DFT results

Compound & Space group & Case & Functional & Remark & Result & lab value \\
\hline
TiAg$_3$ & P6$_3$/mmc, No. 194 & +1% biaxial strain parallel to (0001) & PBEsol & - & magnetic moment 0.2 μ_B/atom & - \\
CuAsS & P-3m1, No. 164 & -2.4% biaxial strain parallel to (10-10) & HSE06 & - & calculated energy gap 0.0 eV & - \\
GdOF (gadolinium oxyfluoride) & P4/nmm, No. 129 & - & HSE06 & - & magnetic moment 2.3 μ_B/atom & - \\
KNaYScSe4 & P2/m & - & PBEsol & without LO-TO splitting & maximum zone-center phonon frequency (no LO-TO splitting) 248 1/cm & - \\
Cs$_3$Rb$_2$AuSb$_2$ & R-3m, No. 166 & - & r²SCAN+D3(BJ)-ATM & - & lowest optical phonon frequency at Γ (imaginary shown as negative) 33.05 1/cm; one-third of the trace of the high-frequency dielectric tensor 6.201; n$_{avg}$ (long-wavelength limit, mean over directions) 2.490 & - \\
SrBe$_2$As$_2$ & I4/mmm, No. 139 & - & PET-MAD-S 1.6 (machine-learned potential) & - & bulk modulus B$_0$ 64 GPa & - \\
MoPtNi$_2$ & I-4m2, No. 119 & - & r2SCAN & - & electronic density of states near the Fermi level (within about 0.2 eV) 0.751 states/eV per atom; avg. Fermi velocity v$_F$ 3.190 10⁵ m/s; orientationally averaged unscreened plasma frequency 4.245 eV; Drude ħω_p (ab-plane component) 4.866 eV; ħω_p,c 2.588 eV; orientation-averaged ρλ product 9.990 10⁻¹⁶ Ω m² & - \\
ZrMoS4 & Pm & - & r²SCAN+D3(BJ) & - & unit-cell parameter a 5.907 Å; unit cell dimension b 3.337 Å; c 6.312 Å; D$_{calc}$ 4.419 g cm⁻³; mean nearest-neighbour distance 2.448 Å; interaxial angle β in the conventional cell 107.7 ° & - \\
TaSnSi$_2$CGe$_3$ & Cm, No. 8 & - & r2SCAN & - & electronic density of states near the Fermi level (within about 0.2 eV) 0.289 states/eV per atom & - \\
GaSBr & C2/m, No. 12 & same cell size and shape as AlSBr & r²SCAN+D3(BJ) & - & lowest optical phonon frequency at Γ (imaginary shown as negative) 42.83 1/cm & - \\
Pb4HgS3Se2 & I4mm & - & HSE06 & - & enthalpy of formation -0.5 eV per atom & - \\
Ti$_2$Se & P6$_3$/mmc, No. 194 & - & PET-OMAD-S (machine-learned potential) & - & atomic volume 17 A^3/atom & Ti2Se (Pnnm): volume = 16.46 Å³/atom (diffraction) \\